Calculated properties

| Crystal | Symmetry | Case | Functional | Result | experimental value |
|---|---|---|---|---|---|
| wolframite-type ScNbO4 | P2/c | Cd substituting for Nb, 1 in 4 | r2SCAN+rVV10 | theoretical largest spacing between adjacent energy levels near the Fermi level 2.929 eV; theoretical energy separation between the highest filled and lowest empty states 0.055 eV | undoped ScNbO4 (monoclinic wolframite-type, P2/c): band gap 4.8 eV (powder, UV-vis diffuse reflectance) |
| Nb4CrSi3 | I4/mcm | (101) surface, 10.9 Å film | WC | vacuum work function 4.2 eV | - |